First-principles data

## tetragonal Zr-Ni-Al compound ZrNi$_6$Al [P4/mmm], (110) in-plane biaxial strain of +3%
GGA-PBEsol results
lowest optical phonon at the zone centre (negative if imaginary): 128.9 cm⁻¹

## orthorhombic Ni-Cu-Al compound Ni$_2$CuAl [Fmmm]
HSE results
calculated band gap: 0.0 eV

## cubic ordered FrBa$_{0.5}$Sr$_{0.5}$F$_3$ [Fm$\bar{3}$m], (111) in-plane biaxial strain of -2%
PET-MAD-S 1.6 (machine-learned potential) results
lowest optical phonon at the zone centre (negative if imaginary): -33.24 cm⁻¹

## monoclinic Pt-Au compound PtAu$_2$ [C2/m], uniaxially strained by +2.4% along [100], zero transverse strain
HSE results
calculated band gap: 0.0 eV

## rhombohedral ordered Cd$_{0.75}$Hg$_{0.25}$Te [R3m], +1.5% uniaxial strain parallel to [1$\bar{1}$00]
rSCAN results
calculated band gap: 0.4 eV
expt.: Cd0.75Hg0.25Te (alloy, F-43m): optical gap = 1.15 eV (film, electrodeposited as x = 0.72, annealed at 300 C with Hg loss, optical absorption)

## cubic Hf-V-W compound HfVW$_2$ [F$\bar{4}$3m]
r²SCAN results
density: 15.16 g/cm³
mean distance to the nearest neighbour: 2.769 Å
lattice constant a: 6.396 Å
mean distance from the Hf site to its 8 nearest neighbours: 2.769 Å

## orthorhombic PdF$_4$ (palladium tetrafluoride) [Fdd2], (001) in-plane biaxial strain of +2.4%
GGA-PBEsol results
remark: doubtful
static dielectric constant: 6

## rhombohedral W-Ni-Al compound W$_2$NiAl$_3$ [R$\bar{3}$m], -3% uniaxial strain parallel to [0001]
r²SCAN results
lowest optical phonon at the zone centre (negative if imaginary): 122.4 cm⁻¹

## rutile germania [P4$_2$/mnm], shear strain of +1.5% between the [001] and [110] directions
r²SCAN results
remark: without LO-TO splitting
highest zone-center phonon: 855 cm⁻¹
expt.: unstrained GeO2 (rutile-type, P42/mnm): highest zone-centre phonon = 873 cm⁻¹ (300 K, micro-Raman spectroscopy)

## rhombohedral ordered Ge$_{0.625}$Sn$_{0.375}$ [R3m]
r2SCAN+rVV10 results
formation energy: 0.1 eV per atom

## hexagonal Zr$_6$BSi$_2$ [P$\bar{6}$2m]
GGA-PBEsol results
phonon-limited resistivity at 300 K: 75 μΩ cm

## LaInO3 [P63/mmc]
AM05 results
volume: 16 Å³ per atom
expt.: LaInO3 (Pnma): volume = 13.97 Å³/atom (295 K, diffraction)

## orthorhombic NbTaCN [Pmm2]
GGA-PBEsol results
bulk modulus: 320 GPa

## monoclinic TiSn$_2$Se$_4$Te$_2$ [C2/m], P = 6 GPa
r2SCAN+D3(BJ) results
volume: 24 Å³ per atom

## monoclinic Al$_2$Ni$_2$Co$_4$Nb$_3$Ti [Cm]
GGA-PBEsol results
remark: doubtful: the cell and its end members may not have kept one structure
energy of mixing from Ti2Co2NiAl and Nb2Co2NiAl in the Cmmm structure: 16.71 meV/atom

## tetragonal Ba-Sr-Cd compound BaSr$_2$Cd [I4/mmm]
HSE results
density of states within about 0.2 eV of the Fermi level: 0.847 states/eV per atom
shear modulus (Hill average): 9.78 GPa
Young's modulus (Hill average): 23.92 GPa
elastic constant C11: 26.61 GPa
elastic constant C12: 7.55 GPa
elastic constant C13: 9.65 GPa